Calculated properties

Measurements on InTiNi2 (Fm-3m) find a = 6.099 Å (Cu2MnAl type). Within PBE0, Heusler InTiNi$_{2}$ is found to have a lattice parameter along the a axis of 6.064 angstrom. In experiments on CrCl2 (Pnnm), a = 5.974, b = 6.624, c = 3.488 Å (diffraction, on the paper's own axes). Within optB86b-vdW, CrCl2 in Pnnm is found to have a lattice parameter along the a axis of 5.864 angstrom, a b of 6.563 angstrom and a cell length c of 3.407 angstrom. Experimentally, Ag2KSbS4 (I-42m) has a = 6.886, c = 8.438 Å (diffraction). tetragonal Ag$_{2}$KSbS$_{4}$ in I$\bar{4}$2m was studied in optB86b-vdW, where its lattice parameter along the a axis equals 6.874 angstrom and its cell length c equals 8.422 angstrom. Within r2SCAN0, orthorhombic CdHgSBr in Cmmm is found to have a lattice parameter along the a axis of 9.665 angstrom, a b of 16.745 angstrom and a cell length c of 5.470 angstrom. In the lab, Cd2GeO4 (Pnma) shows a = 11.12, b = 6.57, c = 5.19 Å (diffraction, on the paper's own axes). Within vdW-DF2, olivine-type cadmium orthogermanate in Pnma is found to have a lattice parameter along the a axis of 11.525 angstrom, a b of 6.801 angstrom and a cell length c of 5.382 angstrom. When La (P63/mmc) is measured, a = 3.77, c = 12.16 Å (α, hexagonal, 293 K). double hexagonal close-packed lanthanum was studied in B3LYP, where its lattice parameter along the a axis equals 3.877 angstrom and its cell length c equals 12.492 angstrom. In experiments on SnHfNi2 (Fm-3m), a = 6.24 Å (diffraction). full-Heusler SnHfNi$_{2}$ was studied in r2SCAN+D3, where its lattice parameter along the a axis equals 6.197 angstrom. In experiments on V2CAs (P63/mmc), a = 3.111, c = 11.39 Å (293 K, powder XRD). hexagonal V$_{2}$CAs in P6$_{3}$/mmc was studied in MS2, where its lattice parameter along the a axis equals 3.089 angstrom and its cell length c equals 11.246 angstrom.